DFT results

compound & space group & system & theory & average volume per atom [Å³ per atom] & observed \\
\hline
PtCu & P3m1, #156 & ε_biax = +0.75% in the (0001) plane & LDA & 13.3 & - \\
VGeO4 & I4_1md, #109 & - & PET-OMat-S (machine-learned potential) & 10.0 & - \\
CsLaBi2O7 & P4/mmm, #123 & - & r2SCAN & 17.5 & - \\
Dy2O2Te (dysprosium oxide telluride) & I4/mmm, #139 & - & CHGNet 0.3.0 (machine-learned potential) & 19.2 & volume 19.09 Å³/atom (diffraction) \\
Bi5SbSe2Te7 & P3m1 & +1% biaxial strain in the (0001) plane & PET-OMat-S+D3(BJ) (machine-learned potential) & 32.5 & - \\
MgPdTe4 & P21/c & - & PET-MAD-S 1.6 (machine-learned potential) & 27.5 & - \\
Ti3Nb2Cr3N8 & Pm, #6 & - & PBEsol & 9.3 & - \\
Bi2ZrWO8 & C2, #5 & ε_biax = -2.4% in the (010) plane & PBEsol & 12.9 & - \\
MnTaP2 & P-3m1, #164 & - & PBE & 14.5 & - \\
TiSn3S7Se & P3m1, #156 & - & rev-vdW-DF2 & 22.6 & - \\
ZnO (zinc(II) oxide) & F-43m, #216 & ε_biax = -2% in the (111) plane & PET-MAD-S 1.6 (machine-learned potential) & 11.5 & unstrained ZnO (P63mc): volume 11.90 Å³/atom (293 K, diffraction) \\
Si3P4 & I-43d & - & PBEsol & 18.0 & - \\
Mo2SSeTe2 & P3m1, #156 & ε_biax = -1.5% in the (0001) plane & SevenNet-0+D3(BJ) (machine-learned potential) & 21.1 & - \\
Hg3Cd3SeTe5 & P3m1, #156 & - & Stillinger-Weber (force field) & 32.8 & - \\
cubic aluminium phosphide & - & - & PBE & 20.9 & - \\
Mg2Pt2TlHgSi2 & P3m1, #156 & ε_biax = +2.4% in the (0001) plane & PBE & 21.3 & - \\
spinel Y2CdS4 & - & at a pressure of 1.5 GPa & MACE-MPA-0+D3(BJ) (machine-learned potential) & 24.5 & - \\
cubic cesium lead tribromide & - & - & AM05 & 42.0 & volume 40.45 Å³/atom (diffraction) \\
ZrTi2N2O & I4mm & +1% biaxial strain in the (100) plane & MACE-MPA-0 (machine-learned potential) & 10.9 & - \\
SnSi5 & I-4m2, #119 & - & GFN1-xTB (tight binding) & 23.4 & - \\
Mg6Zn2CN & P4/mmm, #123 & ε_biax = -0.8% in the (100) plane & PET-OMat-S (machine-learned potential) & 16.2 & - \\
GeSi7 & C2/m, #12 & ε_biax = +1.5% in the (010) plane & r2SCAN & 20.9 & - \\
anatase-type zirconium oxide & - & ε_biax = -2% in the (110) plane & PET-MAD-S 1.6+D3(BJ) (machine-learned potential) & 14.1 & unstrained ZrO2 (P21/c): volume 11.72 Å³/atom (diffraction) \\
Lu2ScIn9 & P-3m1 & -2.4% biaxial strain in the (11-20) plane & PBE & 23.6 & - \\